crystal & symmetry & case & method & remark & top zone-centre optical mode [cm⁻¹] & measured \\
\hline
Hg2BeSSe2 & P3m1 & - & PET-MAD-S 1.6 (machine-learned potential) & without LO-TO splitting & 606 & - \\
NiMnCo2B2 & Fmm2, orthorhombic & +0.75% shear deformation between [001] and [100] & MACE-MPA-0 (machine-learned potential) & without LO-TO splitting & 498 & - \\
CdI2-type SiS2 & P-3m1 & +0.5% uniaxial strain along [11-20] & PBEsol+D3(BJ) & without LO-TO splitting & 583 & unstrained SiS2 (bulk chain structure of edge-sharing tetrahedra, Ibam): highest zone-centre phonon 630 cm⁻¹ (Raman) \\
Mn3MgSeSTe2 & Pm, monoclinic & lattice parameters set to MgCd3SeSTe2 values & MACE-MPA-0 (machine-learned potential) & without LO-TO splitting & 246 & - \\
CuNiIrBa & R3m, rhombohedral & (0001)-plane biaxial strain: -0.8% & DFT (r2SCAN) & without LO-TO splitting & 247 & - \\
AgGa2Ge & P4/mmm & - & DFT (r2SCAN) & doubtful: it relaxed to a cell whose proportions differ from the given one's by over 8%; without LO-TO splitting & 139 & - \\
NbTa2Si3C6 & P3m1, trigonal & - & DFT-PBEsol & without LO-TO splitting & 776 & - \\
Al3TaO7 & C2221 & - & hybrid DFT (HSE06) & without LO-TO splitting & 991 & - \\
Al4YSr & F-43m, cubic & (110)-plane biaxial strain: -0.5% & DFT (r2SCAN) & without LO-TO splitting & 351 & - \\
ordered In0.6Ga0.4As0.2Sb0.8 & R3m, rhombohedral & uniaxial strain ∥ [0001]: -1.5% & DFT (r2SCAN) & without LO-TO splitting & 245 & - \\
SnHfS2Te2 & P3m1, trigonal & +3% uniaxial deformation along [11-20], cell otherwise fixed & rVV10 & without LO-TO splitting & 267 & - \\
ordered Ga0.6Al0.4As0.2Sb0.8 & Imm2, orthorhombic & uniaxial strain ∥ [010]: +1.5% & DFT (r2SCAN) & without LO-TO splitting & 342 & - \\
Ni4PdSc & F-43m, cubic & - & SevenNet-0 (machine-learned potential) & without LO-TO splitting & 333 & - \\
HgAg2Cl2Br2 & C2, monoclinic & +1.12% shear deformation between [001] and [010] & DFT (r2SCAN) & without LO-TO splitting & 217 & - \\
Hf3S4Se2 & P3m1, trigonal & - & r2SCAN+D3(BJ) & without LO-TO splitting & 327 & - \\
ordered Hf0.2Zr0.8Se2 & P-3m1, trigonal & - & rVV10 & without LO-TO splitting & 248 & - \\
rock-salt ZnO & Fm-3m & - & DFT (LDA) & without LO-TO splitting & 245 & ZnO (P63mc): highest zone-centre phonon 552 cm⁻¹ (the silent B1 mode, at 10 K, by inelastic neutron scattering, on a single crystal) \\
Ga4La & I4/mmm, tetragonal & - & vdW-DF & without LO-TO splitting & 219 & - \\
PbAg2Br4 & C2/m, monoclinic & - & DFT (r2SCAN) & doubtful: it relaxed to a cell whose proportions differ from the given one's by over 8%; without LO-TO splitting & 153 & - \\
AuLiH2 & R-3m, rhombohedral & uniaxial strain ∥ [11-20]: -1% & MACE-MPA-0 (machine-learned potential) & without LO-TO splitting & 1977 & - \\
Al2ZnAgY & I4mm, tetragonal & - & HSE12s & without LO-TO splitting & 282 & - \\
ZnTaTi2 & P4/mmm, tetragonal & - & PET-OMat-S (machine-learned potential) & without LO-TO splitting & 236 & - \\
CuRhTe4 & P2/m, monoclinic & under 2 GPa & DFT-PBEsol & without LO-TO splitting & 216 & - \\
Nb3Ta3As3Sb2P & C2, monoclinic & - & vdW-DF2 & without LO-TO splitting & 310 & - \\
In2Al3As3P2 & R3m & -1% biaxial strain in the (0001) plane & DFT (r2SCAN) & without LO-TO splitting & 453 & - \\
Tl3TeBr & C2/m, monoclinic & lattice parameters set to Tl3TeCl values & rVV10 & without LO-TO splitting & 107 & - \\
rubidium silicide (RbSi) & P-62m, hexagonal & - & DFT (r2SCAN) & without LO-TO splitting & 618 & - \\
PdNiLaAs2 & I-4m2, tetragonal & (110) plane strained biaxially by +1.5%, remaining dimensions unchanged & DFT (r2SCAN) & without LO-TO splitting & 213 & - \\
tantalum phosphide (TaP) & I41md, tetragonal & uniaxial strain ∥ [001]: -1.2% & PET-MAD-S 1.6 (machine-learned potential) & without LO-TO splitting & 394 & unstrained TaP (I41md): highest zone-centre phonon 411 cm⁻¹ (single crystal, Raman at room temperature) \\
ordered AlSb0.5As0.5 & P4/mmm, tetragonal & uniaxial strain ∥ [110]: +1.2% & DFT (r2SCAN) & without LO-TO splitting & 279 & - \\
ordered In0.25Ga0.25Al0.5Sb & P-4m2, tetragonal & under 1 GPa & DFT-PBEsol & without LO-TO splitting & 330 & - \\
Pd2B & Pnnm & -2.4% biaxial strain in the (100) plane & DFT (r2SCAN) & without LO-TO splitting & 596 & - \\